Simulation summary

[PBE+D3(BJ)] CdI2-type platinum(IV) selenide: lattice constant a = 3.772 Å, lattice constant c = 4.806 Å, density = 9.902 g/cm³, mean distance to the nearest neighbour = 2.527 Å, mean spacing of the layers = 4.806 Å; vs lab value: a = 3.73, c = 5.07 Å (CdI2 type, X-ray diffraction), density = 9.53 g/cm³
[LDA] TaMoC2 (tantalum molybdenum carbide) (P-6m2, no. 187), niobium incorporated on the tantalum sublattice, 1/9 substitution: lattice constant a = 2.930 Å, lattice constant c = 5.633 Å, mean distance from the doped site to its 6 nearest neighbours = 2.243 Å, change in volume per atom = -0.010 %
[PBE+D3(BJ)] NbSe2 (P63/mmc): lattice constant a = 3.422 Å, lattice constant c = 24.29 Å, density = 6.762 g/cm³, mean distance to the nearest neighbour = 2.594 Å, mean spacing of the layers = 6.073 Å; vs lab value: a = 3.44, c = 25.24 Å (4H, phase reported at Nb excess x 0.05-0.17); NbSe2 (hexagonal, P63/mmc): density = 6.3 g/cm³ (298 K)
[r²SCAN] CuScSe2 (copper scandium selenide) (I-42d, no. 122), cadmium incorporated on the scandium sublattice, doped with 25% cadmium: lattice constant a = 5.708 Å, lattice constant c = 11.96 Å, mean distance from the doped site to its 4 nearest neighbours = 2.648 Å, change in volume per atom = 0.340 %
[r²SCAN] ordered In0.2Ga0.8N (I-4, no. 82), phosphorus incorporated on the nitrogen sublattice (next to 4 Ga), 1/15 substitution: lattice constant a = 7.365 Å, lattice constant c = 4.677 Å, mean distance from the doped site to its 4 nearest neighbours = 2.242 Å, change in volume per atom = 4.147 %
[GGA-PBEsol] Hf3InN4 (Pm-3m), Zr substituting for Hf, 1 in 24: lattice constant a = 4.561 Å, mean distance from the doped site to its 6 nearest neighbours = 2.313 Å, change in volume per atom = 0.114 %
[GGA-PBEsol] ordered Hf0.5Ti0.5Si2 (Amm2, no. 38): lattice constant a = 3.599 Å, lattice constant b = 3.581 Å, lattice constant c = 13.89 Å, density = 6.282 g/cm³, mean distance to the nearest neighbour = 2.521 Å, shortest distance between two atoms = 2.401 Å
[GGA-PBEsol] ZnS (zinc(II) sulfide) (Cm, no. 8), aluminum incorporated on the zinc sublattice (site 2 of 5), 1/15 substitution: lattice constant a = 6.599 Å, lattice constant b = 3.807 Å, lattice constant c = 15.68 Å, mean distance from the doped site to its 4 nearest neighbours = 2.288 Å, change in volume per atom = 1.123 %
[GGA-PBEsol] half-Heusler PdSbSc: lattice constant a = 6.292 Å, density = 7.285 g/cm³, mean distance to the nearest neighbour = 2.724 Å, shortest distance between two atoms = 2.724 Å
[GGA-PBE] ordered In0.5Al0.5P0.5Sb0.375As0.125 (R3m, no. 160), lead incorporated on the indium sublattice (next to 3 P and 1 Sb), 1/8 substitution: lattice constant a = 8.589 Å, lattice constant c = 20.86 Å, mean distance from the doped site to its 4 nearest neighbours = 2.788 Å, change in volume per atom = 1.505 %
[GGA-PBE] Mg2CoO4 (magnesium cobalt oxide) (Fd-3m, no. 227), palladium incorporated on the cobalt sublattice, 1/4 substitution (remark: doubtful): lattice constant a = 8.463 Å, mean distance from the doped site to its 4 nearest neighbours = 1.991 Å, change in volume per atom = 2.029 %
[GGA-PBEsol] B2NP (R3m, no. 160), selenium incorporated on the phosphorus sublattice, 1/7 substitution: lattice constant a = 2.897 Å, lattice constant c = 14.55 Å, mean distance from the doped site to its 4 nearest neighbours = 1.983 Å, change in volume per atom = 1.177 %
[PBE+D3(BJ)] CO2Ti2 (I-4m2, no. 119), arsenic incorporated on the carbon sublattice, 1/5 substitution: lattice constant a = 3.307 Å, lattice constant c = 11.61 Å, mean distance from the doped site to its 4 nearest neighbours = 2.592 Å, change in volume per atom = 1.115 %
[GGA-PBEsol] Al3PAs2 (P3m1): lattice constant a = 3.967 Å, lattice constant c = 9.718 Å
[GGA-PBEsol] chromite (FeCr2O4): lattice constant a = 8.270 Å; vs lab value: a = 8.377 Å (spinel)
[GGA-PBEsol] AlP (aluminium phosphide) (Imm2, no. 44), (110) biaxial strain, ε_∥ = -1%: lattice constant a = 3.830 Å, lattice constant b = 3.902 Å, lattice constant c = 5.416 Å
[rVV10] ordered Bi2S1.5Se1.5 (Pm, no. 6): lattice constant a = 11.49 Å, lattice constant b = 4.136 Å, lattice constant c = 11.69 Å
[GGA-PBE] paraelectric CDP: lattice constant a = 4.975 Å, lattice constant b = 6.464 Å, lattice constant c = 8.014 Å, density = 3.084 g/cm³, mean distance to the nearest neighbour = 1.486 Å, β of the conventional cell = 106.1 °; vs lab value: a = 7.912, b = 6.383, c = 4.88 Å (X-ray diffraction, on the paper's own axes), density = 3.2 g/cm³ (monoclinic)
[PBE+D3(BJ)] SnO (Pmn21), N substituting for O, 1 in 16: lattice constant a = 3.359 Å, lattice constant b = 5.643 Å, lattice constant c = 3.906 Å, mean distance from the doped site to its 3 nearest neighbours = 2.132 Å, change in volume per atom = -1.042 %
[GGA-PBE] ordered Hf0.75Zr0.25N (Pm-3m, no. 221): lattice constant a = 4.557 Å
[GGA-PBEsol] Ge3SSeTe (P3m1, no. 156): lattice constant a = 3.952 Å, lattice constant c = 9.997 Å
[GGA-PBE] GeSi2N4 (Pm), O substituting for N (site 6 of 8), 1 in 16: lattice constant a = 7.806 Å, lattice constant b = 3.011 Å, lattice constant c = 7.839 Å, mean distance from the doped site to its 3 nearest neighbours = 1.841 Å, change in volume per atom = 1.534 %
[PBE+D3(BJ)] ZnPb3O4 (zinc lead oxide) (P4mm, no. 99), indium incorporated on the lead sublattice (site 3 of 3), doped with 16.7% indium: lattice constant a = 4.012 Å, lattice constant c = 8.955 Å, mean distance from the doped site to its 4 nearest neighbours = 2.215 Å, change in volume per atom = -1.905 %
[GGA-PBE] ordered Si2.5Ge0.5N4 (Pm, no. 6), oxygen incorporated on the nitrogen sublattice (site 2 of 8), 1/16 substitution: lattice constant a = 7.775 Å, lattice constant b = 2.975 Å, lattice constant c = 7.840 Å, mean distance from the doped site to its 3 nearest neighbours = 1.830 Å, change in volume per atom = 1.539 %